First-principles data

## W6Ta (C2/m, no. 12), -3.6% equibiaxial strain in (001), other strain components zero
r²SCAN results
remark: doubtful
energy relative to the unstrained cell: 101.2 meV/atom

## Nb2CrCN2 (Imm2, no. 44)
GGA-PBEsol results
formation energy: -0.8 eV per atom

## GeSiO4 (Cmmm), +3.38% shear strain between [001] and [100]
GGA-PBEsol results
remark: without LO-TO splitting
highest zone-center phonon frequency: 873 cm⁻¹

## TiTaRu2 (P4/mmm), -1% uniaxial strain along [001]
GGA-PBE results
volume: 15 Å³ per atom

## Ti2V3MoN6 (P3m1), at 5 GPa
GGA-PBE results
calculated band gap: 0.0 eV

## In4NP2Sb (P-4m2, no. 115)
GGA-PBE results
formation energy: 0.0 eV per atom

## TiO2 (P3121, no. 152)
GGA-PBE results
volume: 20 Å³ per atom
measured: TiO2 (P42/mnm): volume = 10.41 Å³/atom (diffraction)

## Pb2ZrRuO6 (Pmm2)
GGA-PBE results
formation energy: -1.7 eV per atom

## Al2Ga2Sb3P (P3m1, no. 156), (0001)-plane biaxial strain: +1.5%
HSE06 results
remark: doubtful: it includes the strain energy of another functional's geometry
energy relative to the unstrained cell: 3.264 meV/atom

## Zn2PdTi (P4/mmm, no. 123)
GGA-PBEsol results
volume: 14 Å³ per atom

## Al3AsSb2 (I-4m2)
r²SCAN results
mean electron effective mass: 0.18 electron masses

## LiMg (Pm-3m, no. 221), at the lattice parameters of MgAg
GGA-PBE results
elastic constant C44: 33.14 GPa
Poisson's ratio (Hill average): 0.255
longitudinal speed of sound in a polycrystal: 6.697 km/s
transverse speed of sound in a polycrystal: 3.838 km/s
elastic Debye temperature: 479.8 K

## 1T-NbTe2 (P-3m1, no. 164), (0001)-plane biaxial strain: +3%
PBE+D3(BJ) results
density of states within about 0.2 eV of the Fermi level: 0.689 states/eV per atom
mean Fermi velocity: 4.189 10⁵ m/s
energy relative to the unstrained cell: 17.28 meV/atom
mean in-plane stress, positive in tension: 3.506 GPa

## Ta2YLaO8 (C2, no. 5), (001)-plane biaxial strain: +1.5%
GGA-PBE results
energy relative to the unstrained cell: 2.850 meV/atom
mean in-plane stress, positive in tension: 2.115 GPa

## ZrSiN2O (Cc, no. 9)
GGA-PBE results
mean electron effective mass: 2.25 electron masses

## MnCo2Ge (Fm-3m), at 8 GPa
GGA-PBEsol results
net magnetic moment: 1.2 μB per atom
measured: MnCo2Ge (Fm-3m) at ambient pressure: saturation moment per atom = 1.278 μB (saturation magnetisation)

## In4BP3Sb2 (R3m, no. 160)
GGA-PBEsol results
volume: 26 Å³ per atom

## hcp Mg (P63/mmc, no. 194), (11-20)-plane biaxial strain: -2.4%
GGA-PBEsol results
remark: doubtful
energy relative to the unstrained cell: 5.762 meV/atom

## wurtzite AlN (P63mc, no. 186), 10 GPa
PBEsol+D3(BJ) results
elastic constant C33: 381.4 GPa
elastic constant C44: 115.0 GPa
measured: AlN (hexagonal, P63mc) at ambient pressure: C44 = 118 GPa (single crystal, 298 K); AlN (wurtzite, P63mc) at ambient pressure: C33 = 384.3 GPa

## NiCo3Si8 (C2/m, no. 12)
GGA-PBEsol results
calculated band gap: 0.0 eV

## GaV3Ta3Ge (R3, no. 146), (10-10)-plane biaxial strain: +1.5%
GGA-PBEsol results
lattice constant c: 8.580 Å
density: 11.48 g/cm³
mean distance to the nearest neighbour: 2.530 Å
shortest distance from V to its first shell of neighbours: 2.450 Å
longest distance from V to its first shell of neighbours: 3.184 Å
strain normal to the (10-10) plane: -2.196 %

## Y2O3 (P21/m, no. 11)
GGA-PBEsol results
shortest distance from Y to another atom: 2.178 Å

## Mg3Cd3S5Se (Pmm2, no. 25)
SevenNet-0 (machine-learned potential) results
formation energy: -0.9 eV per atom

## alpha-cristobalite SiO2 (P41212, no. 92), (001)-plane biaxial strain: -1.2%
GGA-PBE results
lattice constant a: 5.030 Å
lattice constant c: 7.093 Å
density: 2.224 g/cm³
mean distance to the nearest neighbour: 1.625 Å
shortest distance from Si to its first shell of neighbours: 1.625 Å
longest distance from Si to its first shell of neighbours: 1.625 Å
measured: unstrained SiO2 (P41212): a = 4.979, c = 6.95 Å (301 K, diffraction); unstrained SiO2 (cristobalite, P41212): density = 2.26 g/cm³ (X-ray density, phase in fly ash sintered at 1200 C, X-ray diffraction)

## Ga2SrLi2 (I4/mmm, no. 139), (001)-plane biaxial strain: +2%
LDA results
calculated band gap: 0.0 eV

## α-CsSnI3 (Pm-3m)
GGA-PBEsol results
remark: doubtful: the gap is so narrow that the bands may be crossed or inverted
calculated band gap: 0.1 eV

## TaSi4C5 (P3m1)
GFN1-xTB (tight binding) results
density of states within about 0.2 eV of the Fermi level: 0.320 states/eV per atom
shear modulus (Hill average): 97.37 GPa
Young's modulus (Hill average): 248.4 GPa
elastic constant C11: 341.6 GPa
elastic constant C12: 120.0 GPa
elastic constant C13: 88.54 GPa

## AuScAg2 (Fm-3m)
GGA-PBE results
density: 10.25 g/cm³
mean distance to the nearest neighbour: 2.887 Å
lattice constant a: 6.668 Å
mean distance from the Ag site to its 8 nearest neighbours: 2.887 Å

## Sn2Au3Ni3 (Pm, no. 6)
GGA-PBE results
remark: doubtful: it includes the strain energy of another functional's geometry
formation energy: 0.0 eV per atom

## SnGeTe2 (Pmn21, no. 31)
rVV10 results
volume: 32 Å³ per atom

## CrLi2O2F (C2/m, no. 12)
r²SCAN results
net magnetic moment: 0.0 μB per atom

## Ga4ScYN6 (Cm, no. 8), (001)-plane biaxial strain: -1.2%
PBE+SOC results
calculated smallest direct gap: 2.936 eV